{"compound": "hexagonal CaMg4Hf", "space_group": "#187", "system": "V_Mg[0] (site 2 of 3), 36-atom cell", "method": "DFT-PBE", "mean radial displacement of the defect's first coordination shell (positive outward) [Å]": -0.104, "maximum change in position of a host atom [Å]": 0.209}
{"compound": "TiMoN2", "space_group": "P-3m1", "method": "PET-MAD-S 1.6 (machine-learned potential)", "ΔEf [eV/atom]": -1.2}
{"compound": "WSTe", "system": "sheet", "method": "DFT-PBE", "remark": "doubtful", "E_vac − E_VBM [eV]": 5.7}
{"compound": "orthorhombic TlGaPAs", "space_group": "#25", "system": "C_P, under -0.75% of biaxial strain in the (001) plane ({001} on the underlying tetragonal axes), 12.5% C", "method": "PW91", "calculated electronic gap between occupied and empty levels [eV]": 0.000}
{"compound": "Li2FeCoO4", "space_group": "C2/m", "method": "DFT-PBEsol", "V/N [Å³ per atom]": 8}
{"compound": "Ba4TiFeTa2O12", "space_group": "I4/mmm", "method": "SevenNet-0 (machine-learned potential)", "bulk modulus B [GPa]": 134}
{"compound": "trigonal Ga5Al3Se8", "space_group": "#156", "system": "Sn_Al (site 3 of 3), 1 in 9", "method": "PBE+D3(BJ)", "cell parameter a [Å]": 3.773, "c-axis length [Å]": 32.08, "average distance from the impurity site to the 4 nearest atoms [Å]": 2.700, "relative change in volume per atom [%]": 0.463}
{"compound": "rocksalt ZrN", "system": "(0 0 1) surface, 4.6 Å film", "method": "DFT-PBE", "DOS within ~0.2 eV of EF [states/eV per atom]": 0.449}
{"compound": "monoclinic Hf4AuCu", "space_group": "#12", "method": "PET-OMAD-S (machine-learned potential)", "bulk modulus B [GPa]": 126}
{"compound": "rhombohedral Al2CTe", "space_group": "#160", "method": "DFT-HSE06", "calculated minimum direct energy gap [eV]": 1.057}
{"compound": "jacobsite (MnFe2O4)", "observed": "saturation moment per atom = 0.643 μB (spinel, 0 K)", "method": "LDA (VWN)", "remark": "not the ground state", "magnetic moment per atom [μB per atom]": 1.5}
{"compound": "ScZnInO4", "space_group": "Imma", "system": "neutral Zn-on-Sc antisite, 28-atom cell, from the pure elements", "method": "MACE-MPA-0 (machine-learned potential)", "formation enthalpy [eV]": 6.0}
{"compound": "monoclinic FeCo3", "space_group": "#10", "system": "(1 0 0) surface, 8.4 Å film", "method": "DFT-PBEsol", "DOS within ~0.2 eV of EF [states/eV per atom]": 1.125, "spin polarization near the Fermi level [%]": -68.21, "maximum local spin moment [μ_B]": 2.822}
{"compound": "Ba2RuNbO6", "space_group": "P4/mmm", "method": "DFT-r2SCAN", "calculated energy band gap [eV]": 0.0}
{"compound": "trigonal Ti3Pt3Ge2Si", "space_group": "#156", "method": "DFT-PBE", "V/N [Å³ per atom]": 18}
{"compound": "rhombohedral Li2NbAsO6", "space_group": "#146", "system": "Mo_Nb, 1 in 4", "method": "DFT-PBE", "maximum local spin moment [μ_B]": 0.596}
{"compound": "Sc3AlN4", "space_group": "R-3m", "method": "DFT-HSE06", "calculated maximum gap around the Fermi energy [eV]": 1.249, "calculated electronic gap between occupied and empty levels [eV]": 1.249}
{"compound": "tetragonal Co2ZrSi2", "space_group": "#139", "system": "(1 0 0) surface, 5.6 Å film", "method": "DFT-PBEsol", "workfunction [eV]": 4.6}
{"compound": "hexagonal ZnTe", "space_group": "#186", "system": "(10-10) surface, 3.7 Å film", "observed": "ZnTe (F-43m): electron affinity = 3.5 eV (300 K)", "method": "HSE06@PBE", "E_vac − E_CBM [eV]": 3.1}
{"compound": "δ1-MoN", "system": "(11-20) surface, 5.7 Å film", "observed": "MoN (phase not stated): work function = 5.33 eV (capacitor top electrode material)", "method": "DFT-PBEsol", "workfunction [eV]": 4.5}
{"compound": "LiAlO2", "space_group": "P41212", "method": "DFT-PBEsol", "effective mass of electrons [m_e]": 0.47}
{"compound": "hexagonal Si2CGe", "space_group": "#186", "system": "N_C, 1 in 8", "method": "DFT-PBEsol", "cell parameter a [Å]": 3.444, "c-axis length [Å]": 11.77, "average distance from the impurity site to the 4 nearest atoms [Å]": 2.032, "relative change in volume per atom [%]": 0.597}
{"compound": "rhombohedral CdCuSe2", "space_group": "#160", "system": "(11-20) surface, 6.0 Å film", "method": "DFT-PBEsol", "mean nearest-neighbour distance [Å]": 2.389, "vertical distance between the film's topmost and bottommost nuclei [Å]": 4.789, "shortest interatomic distance d_min [Å]": 2.299}
{"compound": "tetragonal In5PAs4", "space_group": "#119", "system": "(1 0 0) surface, 6.5 Å film", "method": "DFT-r2SCAN", "remark": "doubtful: it includes the strain energy of another functional's geometry", "surface energy σ [J/m²]": 0.6}
{"compound": "orthorhombic AgVOSe", "space_group": "#25", "method": "DFT-r2SCAN", "ΔEf [eV/atom]": -1.0}
{"compound": "B2 NiMn", "space_group": "Pm-3m", "observed": "volume = 13.23 Å³/atom (diffraction)", "method": "MACE-MPA-0 (machine-learned potential)", "V/N [Å³ per atom]": 13}
{"compound": "monoclinic TiZnTe4", "space_group": "#10", "system": "(1 0 0) surface, 17.7 Å film", "method": "r²SCAN+SOC", "calculated energy band gap [eV]": 0.0}
{"compound": "Ba2SrCaTi4O12", "space_group": "I4/mmm", "method": "MACE-MPA-0 (machine-learned potential)", "highest zone-center phonon frequency of the computed cell [cm-1]": 789.1}
{"compound": "triclinic CsCrAsPTe7", "space_group": "#1", "method": "DFT (LDA)", "remark": "doubtful: it includes the strain energy of another functional's geometry", "ΔEf [eV/atom]": 0.0}
{"compound": "Nb", "space_group": "Im-3m", "system": "(111) surface, 5.6 Å film", "method": "DFT-PBE", "DOS within ~0.2 eV of EF [states/eV per atom]": 0.829}
{"compound": "tetragonal Ru2Fe4Co5Ni", "space_group": "#139", "method": "DFT-PBEsol", "V/N [Å³ per atom]": 11}
{"compound": "monoclinic Ti3CN2", "space_group": "#15", "system": "(0 1 0) surface, 9.0 Å film", "method": "DFT-PBE", "workfunction [eV]": 3.3}